Compound, Symmetry, System, Method, Remark, Result, experimental value
TiNi6Zn5 (001), P2/m, -, RPBE, "on (001), next to Ni", DFT-RPBE energy of side-by-side H2 dissociation products -0.68 eV, -
CoHF3, P21/c, -, r2SCAN+rVV10, -, bulk modulus B 69 GPa, -
InGeSe3, P-31m, interstitial P, "r2SCAN+rVV10, against HSE06's band edges", -, defect donor level below the conduction band edge 0.21 eV; acceptor energy level E_A measured from the top of the valence band 1.19 eV; depth of the defect's deepest level from the nearer band edge 0.46 eV, -
AgBi3Ta12O36, P1, -, r2SCAN, -, E_form -2.69 eV per atom, -
Cs3Ca2Cl7, I4/mmm, -, r2SCAN+rVV10, -, calculated energy gap 5.85 eV, -
spinel ZnGa2O4, -, -, r2SCAN, -, crystal density 6.18 g/cm3; decomposition energy ΔE_d (compound minus competing phases) -54 meV/atom; atomisation energy per atom 4.66 eV per atom, density 6.15 g/cm³
Rb2Bi4Se7, P21/m, -, r2SCAN, -, elastic shear modulus 16 GPa; Young modulus 41 GPa, -
In3AlO6, R-3, Li interstitial defect, "the study of a defect (r2SCAN, against HSE06's band edges)", -, "defect formation energy E_f (E_F at midgap, most favorable chemical potentials) 0.40 eV; interstitial formation energy at mid-gap (elemental reference) -2.00 eV", -
Ti2ReB2, P4/mbm, -, r2SCAN, -, average volume per atom 11.1 Å³/atom, volume 11.09 Å³/atom (diffraction)
Bi3SbTe6 (20-5), P21/m, -, r2SCAN+rVV10, may be polar, γ_surf 0.24 J m⁻², -
Mo6Fe3NiN2 (10-2), P21, -, r2SCAN, -, γ_surf 2.86 J m⁻², -
Bi3Te4, R-3m, -, optB86b-vdW, -, crystal density 7.86 g/cm3; decomposition energy ΔE_d (compound minus competing phases) 50 meV/atom; Fermi-level density of states 0.49 per eV per atom, -
BaCo2(AsO4)2, R-3, -, r2SCAN+U, the magnetic order is undecided, net magnetization 0.46 Bohr magnetons per atom, -
Lu2MnTiO6, P21/c, -, HSE06, -, net magnetization 0.00 Bohr magnetons per atom, -
TaNiB (170), Cmcm, spin polarisation off, r2SCAN+rVV10, -, γ_surf 3.61 J m⁻², -
K3InP2, Ibam, -, r2SCAN, -, net magnetization 0.00 Bohr magnetons per atom, -
Rh5Ga2Al, Pbam, -, r2SCAN, -, crystal density 10.36 g/cm3; decomposition energy ΔE_d (compound minus competing phases) 15 meV/atom; atomisation energy per atom 5.18 eV per atom; Fermi-level density of states 0.57 per eV per atom, -
Zn2SnS4, I-42m, -, r2SCAN+rVV10, -, crystal density 4.07 g/cm3; decomposition energy ΔE_d (compound minus competing phases) 49 meV/atom; atomisation energy per atom 3.44 eV per atom, -
TlV4O10, C2/m, -, r2SCAN+U, -, average volume per atom 13.6 Å³/atom, -
AgCuS, Cmcm, -, r2SCAN, -, E_form -0.18 eV per atom, -
MoCrAl2B2, Amm2, -, r2SCAN, -, crystal density 5.68 g/cm3; decomposition energy ΔE_d (compound minus competing phases) 31 meV/atom; atomisation energy per atom 5.16 eV per atom; Fermi-level density of states 0.24 per eV per atom, -
ScSbS3, R3m, -, r2SCAN+D4, -, average volume per atom 22.8 Å³/atom, -
CuAl7Ti8N16 (10-3), P-1, -, PBEsol, -, γ_surf 1.39 J m⁻², -
LiTaO2, P63/mmc, "ion: Cu, by: interstitial, directions: 1", "a search for hops corrected in HSE06 (with a learned potential, which alone relaxed some or all structures)", -, "E_m (Cu_i, lowest-barrier path, HSE06) 0.1 eV", -
ThRh2Ge2 (103), I4/mmm, -, RPBE, -, RPBE adsorption energy of CO -0.922 eV, -
Bi2Nb3S6, P63/mcm, -, r2SCAN+rVV10, -, average volume per atom 22.5 Å³/atom, -
K2RuO4, Pnma, -, r2SCAN, -, average volume per atom 17.9 Å³/atom, -
SmCoGa4, Cmcm, -, r2SCAN+rVV10, 4f levels left out, calculated energy gap 0.00 eV, -
Ta4Nb3Pt, P4/mmm, -, r2SCAN, -, bulk modulus B 210 GPa, -
Cu3VTe3Se, R3m, -, HSE06, -, calculated minimum direct band gap 1.45 eV, -
KPt2Se3, P-3m1, -, r2SCAN+rVV10, -, crystal density 7.33 g/cm3; decomposition energy ΔE_d (compound minus competing phases) 6 meV/atom; atomisation energy per atom 4.25 eV per atom, -
Ba3Te2O9, P63/mmc, K substituting for Ba, "r2SCAN, against HSE06's band edges", -, defect donor level below the conduction band edge 3.79 eV; depth of the defect's deepest level from the nearer band edge 0.88 eV; E_A − E_V of the dopant 0.88 eV, -